| Crystal | Space group | Case | lab value | Method | Remark | Computed smallest direct band-gap energy Eg,dir [eV] |
|---|---|---|---|---|---|---|
| Hg3Se2Br2 | C2/m | - | band gap = 2.22 eV (direct) | LAK | - | 1.93 |
| orthorhombic Sb2Se3 | - | - | smallest direct gap = 1.22 eV | r2SCANh | - | 1.67 |
| paraelectric SbSI | Pnma | - | smallest direct gap = 1.88 eV (paraelectric, along c, 298 K, E parallel to c, absorption edge) | B3LYP | it relaxed far from the starting structure | 2.99 |
| ZrW2O8 (zirconium tungsten oxide) | P2_13 | on the r2SCAN structure | band gap = 4.0 eV | PBEsol-1/2 | - | 5.35 |
| pyrite-type RuS2 | Pa-3 | - | smallest direct gap = 1.85 eV | B3LYP | - | 2.88 |
| Heusler Ru2HfSn | Fm-3m | - | - | HSE06, corrected for spin-orbit coupling | - | 0.38 |
| zinc-blende AlP | F-43m | - | smallest direct gap = 3.62 eV (experimental value from Madelung's handbook) | r2SCAN+D4 | - | 3.99 |
| AgNbO3 | Pbcm | on the r2SCAN structure | optical gap = 2.8 eV (roughly, at an unstated temperature, by optical absorption, on a polycrystal) | G0W0 from r2SCAN | - | 3.38 |
| Na2In2SiS6 | Cc | - | band gap = 3.27 eV (monoclinic) | optB86b-vdW | - | 2.24 |
| cubic perovskite RbCoF3 | - | - | - | B3LYP | - | 4.87 |
| Li2B4O7 | I4_1cd | - | optical gap = 7.3 eV (absorption edge) | hybrid DFT (HSE06) | - | 7.56 |
| AgI (silver iodide) | F-43m | - | band gap = 2.82 eV (sphalerite, 300 K, direct) | DFT (LDA) | - | 1.06 |